ThAu2Al2 intermetallic (#129), +1.5% biaxial strain in the (110) plane, other dimensions held
functional: DFT-r2SCAN
remark: without LO-TO splitting
top zone-centre optical mode: 316 1/cm

cubic MoO3, on the lattice of OsO3
functional: HSEsol
remark: doubtful: the step to a band edge, which was taken from another method's bands, may not hold here
calculated min. direct gap: 1.919 eV
experimental value: MoO3 (orthorhombic alpha-MoO3, Pnma): smallest direct gap 3.2 eV (nanostructure, diffuse reflectance spectroscopy)